Calculated properties

crystal, space group, case, experimental value, method, remark, result
Ba4PtLi, "C2/m, monoclinic", -, -, BEEF-vdW, -, energy of formation -0.28 eV/atom
CuGa2PSe2, "I-4m2, tetragonal", -, -, hybrid DFT (HSE06), -, theoretical smallest direct gap 1.328 eV; median energy of the optical transitions 5.534 eV
In4GaN5, "I4/m, tetragonal", uniaxial strain ∥ [100]: -1.6%, -, DFT (r2SCAN), -, "energy relative to the unstrained cell 2.484 meV/atom; uniaxial stress, positive in tension -4.044 GPa"
ZnAl4As4S, "R3m, rhombohedral", "(0001) in-plane biaxial strain of -3.6%, no out-of-plane cell relaxation", -, hybrid DFT (HSE06), -, mean distance to the nearest neighbour 2.357 Å; shortest distance from Zn to its first shell of neighbours 2.379 Å; longest distance from Zn to its first shell of neighbours 2.383 Å
Ti4ZrSe10, "P-3m1, trigonal", -, -, HSE06+D3(BJ), doubtful: it includes the strain energy of another functional's geometry, energy of formation -1.31 eV/atom
Mg2VTaN4, "P2/m, monoclinic", -, -, DFT-PBEsol, -, mean distance from the V site to its 6 nearest neighbours 2.091 Å
Pt10CoNi, "P2/m, monoclinic", -, -, PET-OMat-S (machine-learned potential), not the ground state, energy of formation 0.02 eV/atom
KNa3I4, "Cmmm, orthorhombic", -, -, DFT (r2SCAN), -, energy of formation -1.65 eV/atom
BaSr2CaSb2O, I4mm, -, -, DFT (r2SCAN), -, energy of formation -1.81 eV/atom
TiIrCoRu, "F-43m, cubic", -, -, DFT (r2SCAN), -, net moment 1.01 μB/atom
Ag2AlGaO4, "P2/m, monoclinic", constrained to the Ag2ScAlO4 lattice, -, DFT (r2SCAN), -, theoretical smallest direct gap 1.427 eV
AuPd2In2, "I4mm, tetragonal", -, -, DFT (r2SCAN), -, volume 18.5 Å³/atom
Sc3FeO6, R-3, -, -, DFT-PBEsol, not the ground state, bulk modulus 183 GPa
K2NbCl2Br4, "C2/m, monoclinic", -, -, MACE-MPA-0 (machine-learned potential), without LO-TO splitting, top optical phonon 278 cm-1
Ir5CoAl4, "P4/mmm, tetragonal", biaxially strained by -1% in the (001) plane, -, DFT-PBEsol, -, strain normal to the (001) plane 1.348 %
Cu3BiSe4, P-43m, -, -, DFT-PBEsol, -, density of states within about 0.2 eV of the Fermi level 0.594 states/eV per atom
LaCoGe3, "I4mm, tetragonal", biaxially strained by +2% in the (001) plane, unstrained LaCoGe3 (I4mm): volume = 18.67 Å³/atom (diffraction), DFT-PBEsol, -, volume 18.6 Å³/atom
YPd2Zn, "P6_3/mmc, hexagonal", -, -, PET-OMAD-S (machine-learned potential), -, volume 18.1 Å³/atom
Ga3NAs2, P3m1, -, -, PET-OMat-S (machine-learned potential), -, volume 19.6 Å³/atom
BaBe2ZnB2O6F2, "P-3, trigonal", P = 8 GPa, -, hybrid DFT (HSE06), -, change in volume -7.474 %
Ni5S5O3, Cm, -, -, MS1, -, density of states within about 0.4 eV of the Fermi level 0.509 states/eV per atom
C13H10N4O5, "C2, monoclinic", -, "volume = 9.89 Å³/atom (120 K, diffraction)", HSE06+D3, -, volume 9.8 Å³/atom
Rh5Co, "P4/mmm, tetragonal", uniaxial strain ∥ [001]: -2%, -, DFT-PBEsol, -, volume 13.0 Å³/atom
NiAu6In2, "C2/m, monoclinic", -, -, DFT (r2SCAN), -, energy of formation -0.09 eV/atom